Computed values

Calculations on In$_\text{Pt}$ (next to 3 Se and 3 Te) in a sheet of Pt3 Se4 Te2 (1 out of 9) with HSE06 yield a computed widest gap near the Fermi level of 1.143 eV and a computed gap between filled and empty levels of 0.000 eV. Calculations on Pt substituting for Ir in Ir2S3 (Pbcn) (1 in 16) with r2SCAN yield a computed widest gap near the Fermi level of 0.769 eV and a computed gap between filled and empty levels of 0.000 eV. Calculations on Cs$_\text{Ba}$ in BaY$_2$O$_4$ (barium yttrium oxide) (Fd$\bar{3}$m) (1 out of 8) with EV93 yield a computed widest gap near the Fermi level of 4.046 eV and a computed gap between filled and empty levels of 0.000 eV. Calculations on TaVO5 (Pnma) with PBE0 yield a computed widest gap near the Fermi level of 4.406 eV and a computed gap between filled and empty levels of 4.406 eV. Calculations on Au substituting for Si in SiN2 (Pa-3) (1 in 8) with r2SCAN yield a computed widest gap near the Fermi level of 2.441 eV and a computed gap between filled and empty levels of 0.000 eV. Calculations on neutral As$_\text{Ga}$ in Al3 As3 Ga1 P1 (P3m1) (simulation box of 32 atoms) with HSE06 yield a computed widest gap near the Fermi level of 0.556 eV and a computed gap between filled and empty levels of 0.556 eV. Calculations on Al5 As2 P3 (C2) with DD-r2SCANH yield a computed widest gap near the Fermi level of 2.451 eV and a computed gap between filled and empty levels of 2.451 eV. Calculations on Nb$_\text{Lu}$ (site 2 of 2) in Lu$_2$SiO$_5$ (lutetium oxyorthosilicate) (P2$_1$/c) (1 out of 8) with HSE06 yield a computed widest gap near the Fermi level of 3.082 eV, a computed gap between filled and empty levels of 2.762 eV and a net spin moment of the cell of 2 μB. Experiment gives undoped Lu2SiO5 (C2/c) an optical gap of 6.6 eV (8 K). With HSE06, we obtain for neutral As$_\text{P}$ (site 3 of 4) in Al1 As2 In5 P4 (Pm) (simulation box of 24 atoms) a computed widest gap near the Fermi level of 1.313 eV and a computed gap between filled and empty levels of 1.313 eV. With PBEsol, we obtain for Pt$_\text{Al}$ in chalcopyrite silver aluminium sulfide (1 out of 10) a computed widest gap near the Fermi level of 0.883 eV and a computed gap between filled and empty levels of 0.000 eV. In the lab, undoped AgAlS2 (I-42d) shows a band gap of 3.13 eV (single crystal, room-temperature gap). Calculations on Ag substituting for Au in ScAuSnS2Se (Cmcm) (1 in 6) with revM06 (remark: doubtful: the cells may differ in a second way, such as a distortion that only some of them made, so their differences needn't come from the stated change) yield a computed widest gap near the Fermi level of 2.812 eV and a computed gap between filled and empty levels of 2.812 eV. Calculations on neutral Ga$_\text{B}$ (site 1 of 3) in Al4 B3 Ga1 N8 (Cm) (simulation box of 32 atoms) with PBEsol yield a computed widest gap near the Fermi level of 4.090 eV and a computed gap between filled and empty levels of 4.090 eV.